{"formula": "Br2Cs", "sg": "C2/m, monoclinic", "case": "in the FrBr2 lattice", "xc": "HSE06", "remark": "without LO-TO splitting", "maximum zone-center phonon frequency (no LO-TO splitting) [cm^-1]": 246}
{"formula": "CuZn2", "sg": "P4/nmm, tetragonal", "case": "-2.4% (001) biaxial strain", "xc": "HISS", "remark": "without LO-TO splitting", "maximum zone-center phonon frequency (no LO-TO splitting) [cm^-1]": 215}
{"formula": "CdTe3Zn2", "sg": "Cc, monoclinic", "xc": "r2SCAN", "remark": "without LO-TO splitting", "maximum zone-center phonon frequency (no LO-TO splitting) [cm^-1]": 179}
{"formula": "cesium bromide", "sg": "P6_3/mmc, hexagonal", "case": "in the CsI lattice", "experiment": "unstrained CsBr (Pm-3m): highest zone-centre phonon 76.39 cm⁻¹ (measured phonon dispersion)", "xc": "PBEsol", "remark": "without LO-TO splitting", "maximum zone-center phonon frequency (no LO-TO splitting) [cm^-1]": 66}
{"formula": "CNaO3", "sg": "R-3c, rhombohedral", "xc": "HSE06", "remark": "without LO-TO splitting", "maximum zone-center phonon frequency (no LO-TO splitting) [cm^-1]": 1467}
{"formula": "full-Heusler AlCo2Mn", "case": "under biaxial strain of +1.6% in the (001) plane, other dimensions fixed", "xc": "HSE06", "remark": "doubtful; without LO-TO splitting", "maximum zone-center phonon frequency (no LO-TO splitting) [cm^-1]": 277}
{"formula": "CsMgTlF4", "sg": "I4mm", "xc": "PBEsol", "remark": "without LO-TO splitting", "maximum zone-center phonon frequency (no LO-TO splitting) [cm^-1]": 455}
{"formula": "AlCTi3", "sg": "Pm-3m, cubic", "case": "+1.2% (001) biaxial strain", "xc": "PBEsol", "remark": "without LO-TO splitting", "maximum zone-center phonon frequency (no LO-TO splitting) [cm^-1]": 720}
{"formula": "Al2Fe7", "sg": "P-3m1, trigonal", "case": "at a pressure of 3 GPa", "xc": "PBEsol", "remark": "without LO-TO splitting", "maximum zone-center phonon frequency (no LO-TO splitting) [cm^-1]": 378}
{"formula": "SiYZn", "sg": "I4_1md, tetragonal", "xc": "PBEsol", "remark": "without LO-TO splitting", "maximum zone-center phonon frequency (no LO-TO splitting) [cm^-1]": 373}
{"formula": "15R-zinc(II) sulfide", "sg": "R3m, rhombohedral", "experiment": "ZnS (F-43m): highest zone-centre phonon 277.5 cm⁻¹ (16 K, Raman scattering)", "xc": "r2SCAN", "remark": "without LO-TO splitting", "maximum zone-center phonon frequency (no LO-TO splitting) [cm^-1]": 341}
{"formula": "BBe2F2FrO3", "sg": "R32, rhombohedral", "case": "-1% (0001) biaxial strain", "xc": "PBEsol", "remark": "without LO-TO splitting", "maximum zone-center phonon frequency (no LO-TO splitting) [cm^-1]": 1307}